Simulation summary

Experimentally, Rh2CuSn (Fm-3m) has a volume of 14.51 Å³/atom (diffraction).
Task: estimate the MACE-MPA-0 (a learned potential that was trained on PBE), at its own relaxed structure and not DFT's result for Heusler Rh2CuSn [#225].
Answer: average volume per atom 15 Å3/atom

In experiments on TlAgSe2 (P-31m), the volume is 28.01 Å³/atom (diffraction).
Task: estimate the revTPSS result for trigonal TlAgSe2 [#162].
Answer: average volume per atom 28 Å3/atom

In the lab, YbTe (Fm-3m) shows a volume of 32.31 Å³/atom (diffraction).
Q: What does DFT (PBE) give for rock salt ytterbium telluride?
A: The average volume per atom is 31 Å3/atom.

Task: estimate the revTPSS result for B27 titanium monosilicide.
Answer: average volume per atom 15 Å3/atom